DFT results

[r2SCAN] AgInSn in P3m1, (11-20) surface, 8.7 Å film: surface energy = 0.43 J/m2
[PBEsol] W2V2S5Te3 in Cm, neutral vanadium monovacancy (site 2 of 2), 24-atom cell, chemical potentials of the pure elements (remark: doubtful: it includes the strain energy of another functional's geometry): formation energy = 4.18 eV
[PBEsol] GeSi3H, sheet, with Cl for the outermost H: mean distance to the nearest neighbour = 2.259 Å, height between the outermost atoms = 14.67 Å, distance from a replaced site to the nearest atom of the rest of the film = 2.061 Å
[PBE] GeSiO4 in P21/c, (010) surface, 6.6 Å film: surface energy = 0.82 J/m2
[LDA] Sr2MgWO6 in I4/m, (100) surface, 8.2 Å film: surface energy = 1.61 J/m2
[PBEsol] Co3PtPd8Ni4 in R3m (remark: doubtful): density of states within about 0.4 eV of the Fermi level = 1.340 states/eV per atom
[MACE-MPA-0 (machine-learned potential)] W2MoS6, neutral W vacancy (site 1 of 2) in a sheet, 27-atom cell, from the pure elements: formation energy = 4.43 eV
[PBE0@PBE] CdZnS2 in P3m1, (11-20) slab, 7.9 Å thick layer: ionization potential = 7.25 eV
[HSE06@PBE] WMoTe4 in Pmmn, 2D form, 1-layer: theoretical band gap = 1.50 eV
[r2SCAN] Cd2TiSnO6 in R3: theoretical band gap = 2.77 eV
[PBEsol] orthorhombic LiMgN, (001) slab, 7.5 Å thick layer: theoretical smallest direct gap = 0.478 eV [experiment: bulk LiMgN (alloy, Fm-3m): band gap 3.3 eV]
[PBEsol] FePt in R-3m, (11-20) slab, 5.4 Å thick layer: mean distance to the nearest neighbour = 2.525 Å, distance between the film's outermost nuclei = 3.896 Å, shortest distance between two atoms = 2.485 Å
[PBEsol] BAlNP in R3m, (11-20) slab, 9.5 Å thick layer: electron affinity = 4.11 eV
[PBE] B20 NiSi in P213: density of states within about 0.2 eV of the Fermi level = 0.333 states/eV per atom
[LDA] 12R-PbI2, 2D form, number of layers: 3: electron affinity = 4.21 eV
[PBEsol] CsFe2As2 in I4/mmm, (101) slab, 10.8 Å thick layer: theoretical band gap = 0.00 eV [experiment: bulk CsFe2As2 (I4/mmm): band gap 0 eV (a metal, no gap)]